Calculated properties

## Mo4Se3Te5 [P3m1]
rev-vdW-DF2 results
atomic volume: 23.5 Å3/atom

## trigonal HfSnS4 [P-3m1], biaxially strained by +1.2% in the (0001) plane
vdW-DF-cx results
atomic volume: 22.6 Å3/atom

## delta-MoN [P63mc], biaxially strained by +1% in the (0001) plane
DFT (PBE) results
atomic volume: 10.2 Å3/atom
experiment: unstrained MoN (P63mc): volume = 10.01 Å³/atom (diffraction)

## tetragonal YAgSb2 [P4/nmm]
DFT (PBE) results
atomic volume: 25.0 Å3/atom

## orthorhombic PbTiO2S [Pmm2]
LAK results
remark: doubtful: it relaxed to a cell whose proportions differ from the given one's by over 8%
atomic volume: 17.7 Å3/atom

## β-SiC, +1.2% uniaxial strain parallel to [110]
DFT (PBEsol) results
atomic volume: 10.5 Å3/atom
experiment: unstrained SiC (F-43m): volume = 10.35 Å³/atom (diffraction)

## orthorhombic In3GaTe3Se [Immm]
DFT (PBEsol) results
atomic volume: 27.0 Å3/atom

## monoclinic Ta5VN6 [Cm]
PET-OMAD-S (machine-learned potential) results
atomic volume: 10.9 Å3/atom